DFT results

We ran HSE06 on the point defect Ge(Sn) in orthorhombic cadmium metastannate (No. 62) (sublattice concentration 1/8) and found that its calculated width of the largest electronic gap close to EF is 2.582 eV and its calculated gap between the highest occupied and lowest unoccupied levels is 2.582 eV. Measurements on undoped CdSnO3 (Pnma) find a band gap of 3.0 eV (powder).